Simulation summary

| crystal | space group | system | measured | functional | remark | result |
|---|---|---|---|---|---|---|
| IrNiZn6 | Pmm2 | - | - | optB86b-vdW | - | electronic DOS in a window of about ±0.2 eV centered on the Fermi energy 0.339 states/eV per atom |
| RuAs<sub>4</sub> | C222<sub>1</sub> | - | - | DFT-HSE06 | - | enthalpy of formation -0.3 eV atom⁻¹ |
| LiNO3 | R-3c | - | highest zone-centre phonon = 1385 cm⁻¹ (single crystal, polarized Raman spectroscopy) | DFT-PBEsol | without LO-TO splitting | highest Γ-point phonon frequency 1410 cm-1 |
| Ni<sub>2</sub>PtPd<sub>5</sub>Co<sub>4</sub> | P1 | ordering with P1 symmetry, 35% of pairs unlike | - | DFT-r2SCAN | - | electronic DOS in a window of about ±0.4 eV centered on the Fermi energy 0.852 states/eV per atom; spin polarization near E<sub>F</sub> -64.74 %; highest spin moment of any atom 2.175 μB; total energy minus that of the P1 configuration in which 40% of pairs are unlike -1.871 meV/atom |
| Nb<sub>3</sub>ZrSe<sub>8</sub> | R-3m | same cell size and shape as ZrTi<sub>3</sub>Se<sub>8</sub> | - | r2SCAN+rVV10 | - | mean NN distance 2.625 Å; mean distance between the niobium site and the 6 closest atoms 2.621 Å |
| Y<sub>3</sub>GaN<sub>4</sub> | C2/m | - | - | DFT-HSE06 | - | theoretical direct band gap 2.339 eV |
| tungsten diarsenide (WAs<sub>2</sub>) | C2/m | (001) biaxial strain, ε<sub>∥</sub> = +2.4%, ε<sub>⊥</sub> = 0 | - | DFT (LDA) | - | theoretical E<sub>gap</sub> 0.0 eV |
| MgAg2SiSe4 | I-42m | - | - | PET-OMat-S (machine-learned potential) | - | enthalpy of formation -0.5 eV atom⁻¹ |
| AgCdTi<sub>4</sub> | Pmmn | - | - | AM05 | doubtful: it includes the strain energy of another functional's geometry | enthalpy of formation -0.1 eV atom⁻¹ |
| WHfSi<sub>2</sub>C<sub>4</sub> | P3m1 | ordering with P3m1 symmetry, 20% of pairs unlike | - | DFT-PBEsol | - | cell volume per atom 12 Å³ per atom |
| C4H5ClN2O4 | P21/c | at 6 GPa | - | r2SCAN+D3(BJ) | doubtful | harmonic average of the effective mass of holes over crystal directions 4.754 mₑ |
| Sn3Mg2SeTe4 | R3m | - | - | PET-MAD-S 1.6 (machine-learned potential) | - | lowest Γ-point phonon frequency excluding acoustic modes (imaginary reported as negative) 33.78 cm-1 |
| In<sub>2</sub>Zn<sub>2</sub>Au<sub>2</sub>Sc<sub>3</sub> | Cm | - | - | r2SCAN+SOC | - | enthalpy of formation -0.6 eV atom⁻¹ |
| RbZnCoH6 | P312 | - | - | DFT-PBEsol | - | ε<sub>s</sub> 11 |
| AgNiCo<sub>3</sub>Nb | Cc | - | - | DFT-r2SCAN | - | electronic DOS in a window of about ±0.4 eV centered on the Fermi energy 0.843 states/eV per atom; spin polarization near E<sub>F</sub> -39.09 %; highest spin moment of any atom 1.734 μB |
| HfTa6P4 | P-6m2 | - | - | MACE-MPA-0 (machine-learned potential) | - | cell volume per atom 16 Å³ per atom |
| Sn3Ge2Si7 | P3m1 | - | - | mTASK | - | harmonic average of the effective mass of holes over crystal directions 0.155 mₑ |
| L12 GaFe<sub>3</sub> | - | - | GaFe3 (Fm-3m): ordered moment = 2.5 μB (for Fe) | DFT-r2SCAN | - | second-order elastic constant C<sub>12</sub> 160.2 GPa; second-order elastic constant C<sub>44</sub> 128.2 GPa; highest spin moment of any atom 2.553 μB; Poisson's ratio (Voigt–Reuss–Hill average) 0.348 |
| Mo<sub>2</sub>V<sub>5</sub>Ti | I4/mmm | - | - | DFT-r2SCAN | - | density 7.226 g/cm^3; mean NN distance 2.643 Å; cell parameter a 6.098 Å; lattice constant c 6.113 Å; mean distance between the molybdenum site and the 8 closest atoms 2.643 Å |
| CeRu2Sb2 | I4/mmm | - | - | PET-OMat-S (machine-learned potential) | - | enthalpy of formation -0.4 eV atom⁻¹ |
| Al<sub>7</sub>Cu<sub>6</sub>Ni | P2/m | - | - | vdW-DF | doubtful | electronic DOS in a window of about ±0.4 eV centered on the Fermi energy 0.238 states/eV per atom |
| HgCdZn<sub>3</sub>SeTe<sub>4</sub> | Pm | uniaxial strain ∥ [010]: +1.5% | - | DFT-r2SCAN | - | theoretical direct band gap 0.336 eV |
| Cu<sub>2</sub>SrSiS<sub>4</sub> | P-42c | - | - | GLLB-SC | - | CBM effective mass 0.29 mₑ |
| C<sub>12</sub>H<sub>20</sub>CoN<sub>2</sub>O<sub>12</sub> | C2/m | under an applied pressure of 1.5 GPa | - | DFT-HSE06 | - | theoretical E<sub>gap</sub> 2.8 eV |
| Mn2CoAl | F-43m | -0.75% biaxial strain in the (110) plane | - | DFT-PBEsol | doubtful | cell volume per atom 11 Å³ per atom |
| Au<sub>2</sub>Ni<sub>5</sub>Sb | I4/mmm | same cell size and shape as Ni<sub>5</sub>Mn<sub>2</sub>Sb | - | MACE-MPA-0 (machine-learned potential) | - | compression modulus 278 GPa |
| In<sub>3</sub>Rh<sub>4</sub>Sc | R-3m | strained +6.75% in shear between [1-100] and [0001] | - | DFT-PBEsol | doubtful: the average over energy may be far from the value at the Fermi level itself, and can even change the other way | electronic DOS in a window of about ±0.2 eV centered on the Fermi energy 0.483 states/eV per atom |
| GeZr<sub>3</sub>SnO<sub>10</sub> | R3m | - | - | DFT-HSE06 | - | theoretical E<sub>gap</sub> 3.0 eV |
| W<sub>5</sub>Ta<sub>3</sub> | R32 | - | - | LAK | - | electronic DOS in a window of about ±0.2 eV centered on the Fermi energy 0.748 states/eV per atom |
| AuCd4 | I4/m | - | - | SevenNet-l3i5 (machine-learned potential) | without LO-TO splitting | highest Γ-point phonon frequency 118 cm-1 |
| W2Ru | P-3m1 | - | - | DFT-r2SCAN | - | enthalpy of formation 0.2 eV atom⁻¹ |
| Ru<sub>2</sub>LaSrGe<sub>2</sub> | P4mm | - | - | DFT (LDA) | - | enthalpy of formation -0.6 eV atom⁻¹ |